At the DFT-PBEsol level, tetragonal Zr2Cu2Ag2InAl (P-4m2) (in the unit cell of Zr2Pd2Ag2InAl) shows an intrinsic resistivity at 300 K of 27 micro-ohm cm.
At the DFT-PBEsol level, hexagonal AgMg5 (P-62m) shows an average DOS within approximately ±0.4 eV of the Fermi level of 0.308 states/eV per atom and a max. Γ phonon freq. (computed cell) of 279.6 1/cm.
At the DD-PBE0 level, tetragonal Be2Hg2ZnS5 (I-4m2) (under uniaxial strain of -3.6% in the [110] direction, other dimensions fixed) shows a calculated energy band gap of 2.1 eV.
Experiment gives unstrained RuB2 (orthorhombic layered, puckered boron honeycomb, Pmmn) a band gap of 0 eV (metallic, no gap). At the vdW-DF3-opt1 level, RuB2 (Pmmn) (-0.5% biaxial strain in the (100) plane) shows a calculated energy band gap of 0.0 eV.
According to MACE-MPA-0 (machine-learned potential), cubic Ni3PdTl8 (Pm-3m) has a speed of sound (longitudinal, polycrystalline) of 2.449 km/s, a transverse elastic wave velocity in the polycrystal of 1.205 km/s and a Debye temperature from elastic wave velocities of 140.4 K.
According to DFT (r2SCAN), TiAuCl6 (P-1) has a net spin moment of 0.1 μB per atom.
At the DFT (r2SCAN) level, monoclinic AgGaSeTe (Cc) shows a frequency of the lowest Γ-point optical mode (negative values denote imaginary frequencies) of 28.67 1/cm.
At the SevenNet-l3i5 (machine-learned potential) level, monoclinic Cd2Si2Bi3Sb (C2) shows a volume per atom of 34 Å^3/atom.